Calculated properties

PbVO3 (P4mm), spins alternating (100) planes by PBE+D3(BJ) => volume 13.7 Å³ per atom [experiment: PbVO3 (P4mm): volume = 13.49 Å³/atom (293 K, diffraction)]